Calculations on WVO4 [Cmmm] with MACE-MPA-0 (machine-learned potential) (remark: doubtful: it relaxed to a cell whose proportions differ from the given one's by over 8%) yield a modulus of rigidity (Hill average) of 75.19 GPa, a Hill-averaged Young's modulus of 198.8 GPa, a νH of 0.322, a longitudinal sound velocity vl (polycrystalline) of 6.324 km/s, a speed of sound (shear waves, polycrystal) of 3.240 km/s and a θD from the mean sound velocity of 478.1 K. With MACE-MPA-0 (machine-learned potential), we obtain for KScNb2O6 [I-42m] a minimum optical phonon frequency ω_min at the Γ point (imaginary modes negative) of -207.0 cm-1. With EAM (force field), we obtain for PtNi [P-6m2] an atomic volume of 12.5 Å^3/atom. With PBEsol, we obtain for NaLiTaNbO6 [R3] (biaxial ε∥ = +0.75%, (0001) plane) a strain component in the direction normal to (0001) of -0.411 %. With PET-MAD-S 1.6 (machine-learned potential), we obtain for orthorhombic distrontium silicide [Pnma] (biaxial ε∥ = +1.5%, (010) plane) an atomic volume of 34.1 Å^3/atom. Measurements on unstrained Sr2Si (Pnma) find a volume of 33.35 Å³/atom (diffraction). With PBE, we obtain for Sc6InN7 [R-3m] (uniaxially strained by +1.5% along [11-20]) a calculated minimum vertical band gap of 1.185 eV. Calculations on L12 Pt3Ag [Pm-3m] with PBEsol yield a density of 18.82 g/cm^3, a mean nearest-neighbour distance of 2.786 Å, a unit-cell edge length a of 3.940 Å and an average nearest-neighbor distance at the 12-coordinate Ag site of 2.786 Å. Experiment gives it a = 3.89 Å (L1_2). With PBE+U, we obtain for Rb2CaNiF6 [R-3m] an E_form of -3.17 eV atom⁻¹. Calculations on YCl (yttrium monochloride) [F-43m] with r²SCAN+rVV10 yield an atomic volume of 29.6 Å^3/atom. Calculations on CoAuCu2Sn4 [P2/m] (biaxial ε∥ = -2%, (001) plane) with PBEsol yield a density of states N(E) averaged over approximately EF ± 0.2 eV of 0.500 states/eV per atom, an E(ε) − E(0) of 7.439 meV atom⁻¹ and an average in-plane stress (σxx + σyy)/2 (tensile > 0) of -2.989 GPa. Calculations on Eu4GeSiS8 [Pmc21] with PBE+U yield an atomic volume of 25.1 Å^3/atom. Calculations on TiWCP [R3m] (+3.6% biaxial strain in the (10-10) plane, other dimensions held) with PET-MAD-S 1.6 (machine-learned potential) yield an E(ε) − E(0) of 46.39 meV atom⁻¹ and an average in-plane stress (σxx + σyy)/2 (tensile > 0) of 14.80 GPa. With PBEsol, we obtain for rock-salt indium antimonide [Fm-3m] (remark: doubtful) an average vF of 10.27 10⁵ m/s. Calculations on Ge7C [Amm2] with r2SCAN yield an atomic volume of 20.0 Å^3/atom. Calculations on tetragonal VIr (biaxial ε∥ = +1.5%, (001) plane) with PBE (remark: without LO-TO splitting) yield an ω_max(Γ) of 223 cm-1. Calculations on WReS4 [P-6m2] with rev-vdW-DF2 yield an atomic volume of 17.8 Å^3/atom.